DFT results

formula; symmetry; experiment; functional; MLIP-predicted c-axis CTE at 300 K [×10⁻⁶ K⁻¹]
zircon (ZrSiO4); -; linear thermal expansion coefficient = 6.2 10⁻⁶/K (zircon, single crystal, along c); a learned potential, quasi-harmonic to first order, on a structure that the potential relaxed and DFT didn't; 4.1
ilmenite-type magnesium metagermanate; R-3; linear thermal expansion coefficient = 7.77 10⁻⁶/K (333 K, X-ray powder diffraction); a learned potential, quasi-harmonic to first order, on a structure that the potential relaxed and DFT didn't; 8.5
cubic aluminium antimonide; F-43m; linear thermal expansion coefficient = 3.7 10⁻⁶/K (zincblende, 300 K); a learned potential, quasi-harmonic to first order, on a structure that the potential relaxed and DFT didn't; 4.3
zinc-blende GaP; F-43m; linear thermal expansion coefficient = 5.3 10⁻⁶/K (cubic); a learned potential, quasi-harmonic to first order, on a structure that the potential relaxed and DFT didn't; 4.6
ThCr2Si2-type ScCo2Si2; -; -; a learned potential, quasi-harmonic to first order, on a structure that the potential relaxed and DFT didn't; 6.3
orthorhombic GaAl2N3; Cmc2_1; -; a learned potential, quasi-harmonic to first order, on a structure that the potential relaxed and DFT didn't; 2.9
tetragonal Hf3GeO8; I-42m; -; a learned potential, quasi-harmonic to first order, on a structure that the potential relaxed and DFT didn't; 8.3
3R-silver gallate; -; -; a learned potential, quasi-harmonic to first order, on a structure that the potential relaxed and DFT didn't; 4.2